compound  space group  system  theory  remark  result  experiment
Ir-Pt compound Ir$_{2}$Pt  Cmcm, orthorhombic  -  r2SCAN  -  unit-cell parameter a 3.864 angstrom; unit-cell edge length b 11.66 angstrom; cell length c 3.876 angstrom  -
Fe-Pd-Ni compound Fe$_{4}$Pd$_{4}$Ni  I4/mmm, tetragonal  (1 0 0) face, 8.0 Å film  HSEsol  -  calculated bandgap 0.00 eV  -
Rh-Pt compound Rh$_{4}$Pt$_{5}$  I4/mmm, tetragonal  (1 1 0) face, 11.6 Å film  TASK  -  D(E) averaged from about 0.2 eV below to about 0.2 eV above E$_{F}$ 1.781 states/eV per atom  -
V-Rh compound V$_{7}$Rh  I4/mmm, tetragonal  substitutional Cr on the vanadium site ($\mathrm{Cr_{V}}$) (next to 1 Rh and 13 V), 1 in 28  PET-OMat-S (machine-learned potential)  -  substitution energy E$_{sub}$ 0.01 eV  -
niobium silicide NbSi  P2$_{1}$3, cubic  substitutional vanadium on the Nb site, 1 in 16  r2SCAN  -  unit-cell parameter a 5.025 angstrom; average nearest-neighbor distance at the 13-coordinate dopant site 2.829 angstrom; change in cell volume per atom -1.115 %  -
gallium aluminum arsenide GaAl$_{3}$As$_{4}$  P3m1, trigonal  neutral Al vacancy (VAl) (site 1 of 6), 64-atom cell  r2SCAN  -  mean outward displacement of first-shell atoms from the defect site -0.005 angstrom; maximum displacement of a host atom from its unrelaxed position 0.036 angstrom  -
thallium copper hafnium selenide TlCuHfSe$_{3}$  Cmcm, orthorhombic  substitutional Zn on the Cu site (ZnCu), 1 in 6  HSE06  -  substitution energy E$_{sub}$ 0.45 eV  -
lead tin sulfide Pb$_{2}$SnS$_{3}$  Immm, orthorhombic  (1 0 0) face, 8.3 Å film  PBEsol  -  surface energy per unit area 0.30 J/m^2  -
Si$_{7}$C (1 0 0)  I$\bar{4}$2m, tetragonal  5.2 Å film  PBEsol  -  electron affinity (EA) 4.22 eV  -
Mo-Ag compound Mo$_{5}$Ag$_{2}$  I4/mmm, tetragonal  substitutional Cu on the Ag site (CuAg), 1 in 10  HSE12s  doubtful: the cell isn't fully relaxed  D(E) averaged from about 0.4 eV below to about 0.4 eV above E$_{F}$ 0.489 states/eV per atom  -
D03 Ta$_{3}$W (1 1 0)  -  4.6 Å film  PBEsol  -  calculated bandgap 0.00 eV  -
wolframite-type MgMoO4  P2/c  -  HSE06  -  calculated widest DOS gap near the Fermi level E$_{F}$ 3.907 eV; calculated E$_{gap}$ (HOMO-LUMO) 3.907 eV  MgMoO4 (C2/m): optical gap = 4.97 eV (the energy at which the edge's Urbach tails converge, from 100 to 500 K, by optical absorption, on a single crystal)
Nb$_{2}$WS$_{4}$Se$_{2}$  Cm, monoclinic  2D form, 2 layers  BEEF-vdW  doubtful  vacuum work function 6.21 eV  -
titanium chloride TiCl$_{2}$  Fmm2, orthorhombic  2D form, 2 layers  rev-vdW-DF2  -  electron affinity (EA) 3.60 eV  -
silver zinc indium selenide AgZnInSe$_{3}$  Cm, monoclinic  (0 1 0) face, 6.2 Å film  optB88-vdW  -  ionization energy 5.69 eV  -
titanium carbide Ti$_{2}$C  I4$_{1}$/amd, tetragonal  substitutional N on the C site (NC), 1 in 8  AM05  -  D(E) averaged from about 0.4 eV below to about 0.4 eV above E$_{F}$ 0.534 states/eV per atom  -